- B1 tantalum monocarbide: r2SCAN (remark: doubtful) N(E) within ~0.4 eV of EF 0.297 states/eV per atom
- Zn₃Au [Fm3̄m]: PET-OMAD-S (machine-learned potential) volume per atom 14.6 Å^3/atom [measured: Zn3Au (Pm-3n): volume = 15.43 Å³/atom (diffraction)]